When LaNiC2 (Amm2) is measured, a = 3.956, b = 4.563, c = 6.204 Å (on the paper's own axes). vdW-DF2 predicts that LaNiC2 in Amm2, no. 38 has a lattice constant a of 4.091 Å, a lattice constant b of 4.643 Å and a lattice constant c of 6.381 Å. As measured, EuIrGe3 (I4mm) has a bulk modulus of 101.4 GPa (powder, synchrotron XRD in neon). r2SCAN, Reuss's bound at 300 K gives EuIrGe3 in I4mm a bulk modulus of 98 GPa. Experimentally, Ca5(PO4)3F (P63/m) has a volume of 12.47 Å³/atom (diffraction). rev-vdW-DF2 gives apatite Ca5(PO4)3F a volume of 12.5 Å³ per atom. AM05 gives titanite (CaTiSiO5) in C2/c, no. 15 an isotropic shear modulus of 72.7 GPa, an isotropic Young's modulus of 183 GPa, an isotropic Poisson's ratio of 0.255, an elastic constant C11 of 181 GPa, an elastic constant C12 of 75.4 GPa and an elastic constant C13 of 58.9 GPa. As measured, Sm2Ti2O5S2 (I4/mmm) has a band gap of 2.0 eV (approximate value). r2SCANh predicts that Sm2Ti2O5S2 in I4/mmm, no. 139 (r2SCAN-optimized structure) (remark: 4f levels left out) has a theoretical band gap of 1.84 eV. B3LYP predicts that cubic perovskite CsCaCl3 in Pm-3m has a formation energy of -2.54 eV per atom. Experimentally, Ho (P63/mmc) has a = 3.578, c = 5.618 Å (hcp, 297 K). optB86b-vdW gives hcp Ho a lattice constant a of 3.546 Å and a lattice constant c of 5.517 Å. Measurements on Er (P63/mmc) find an ordered moment of 9 μB (hcp, for Er, neutron diffraction). LDA predicts that Er in P63/mmc, no. 194 (remark: 4f moments left out) has a spin moment of Er of 0.00 μB. HISS predicts that Bi2I4O13 in P212121 (on the r2SCAN structure) has a theoretical band gap of 5.07 eV. PBE+D3 gives YAg2 in I4/mmm, no. 139 a volume of 20.7 Å³ per atom. Measurements on CoSb3 (Im-3) find a Debye temperature of 307 K (from the speed of sound). HSEsol predicts that CoSb3 skutterudite has a Debye temperature of 357 K. Measurements on Ba (Im-3m) find a longitudinal speed of sound of 2080 m/s (bcc, 293 K), a transverse speed of sound of 1160 m/s (295 K) and a Debye temperature of 110 K (low temperature). r2SCAN predicts that Ba-I has a longitudinal speed of sound of 2.16 km/s, a transverse speed of sound of 1.30 km/s and a Debye temperature of 104 K.